Task: estimate the r2SCAN+U result for FeAlO3 (R3c, #161).
Answer: volume 9 Å³ per atom
As measured, FeAlO3 (Pna21) has a volume of 9.82 Å³/atom (30 K, diffraction).

Task: estimate the r2SCAN+U result for Cr3MoO6 (R-3, #148).
Answer: volume 10 Å³ per atom

Task: estimate the DFT (PBEsol) result for B2 VMn.
Answer: volume 11 Å³ per atom
In the lab, it shows a volume of 12.19 Å³/atom (diffraction).

Task: estimate the DFT (r2SCAN) result for Lu2CBr (P6_3/mmc, #194).
Answer: volume 19 Å³ per atom

Task: estimate the r2SCAN+U result for cubic perovskite TlMnCl3.
Answer: volume 25 Å³ per atom

Task: estimate the DFT (r2SCAN) result for BaLaMgO2(BO3) (P4bm, #100).
Answer: volume 13 Å³ per atom

Task: estimate the DFT (PBE) result for Ni2MnAl (Fm-3m).
Answer: volume 12 Å³ per atom

Q: What does DFT (r2SCAN) give for NaMn2GaO4 (Pmn2_1, #31)?
A: The volume is 13 Å³ per atom.

Task: estimate the DFT (r2SCAN) result for BaAl2O4 (I-4, #82).
Answer: volume 16 Å³ per atom
Experimentally, BaAl2O4 (P6322) has a volume of 14.82 Å³/atom (diffraction).

Q: What does DFT (r2SCAN) give for LaMnSiH (P4/nmm, #129)?
A: The volume is 17 Å³ per atom.

Task: estimate the DFT (r2SCAN) result for Bi2Mn2O3Se2 (I4/mmm).
Answer: volume 17 Å³ per atom

Task: estimate the DFT (r2SCAN) result for Cu2Ni5O8 (Immm, #71).
Answer: volume 10 Å³ per atom

Q: What does DFT (r2SCAN) give for NdMnSiF (P4/nmm, #129)?
A: The volume is 17 Å³ per atom.

Task: estimate the DFT (r2SCAN) result for MnNi3Ga (I4mm, #107).
Answer: volume 12 Å³ per atom

Task: estimate the DFT (r2SCAN) result for Mn2Fe9Co9 (P4/mmm, #123).
Answer: volume 11 Å³ per atom

Q: What does DFT (r2SCAN) give for KLi2F3 (Immm, #71)?
A: The volume is 11 Å³ per atom.